Calculations on F₂Mn (P6₃mc, #186) with r²SCAN+U yield an average volume per atom of 12.5 Å^3/atom. Measurements on F2Mn (P42/mnm) find a volume of 13.10 Å³/atom (diffraction).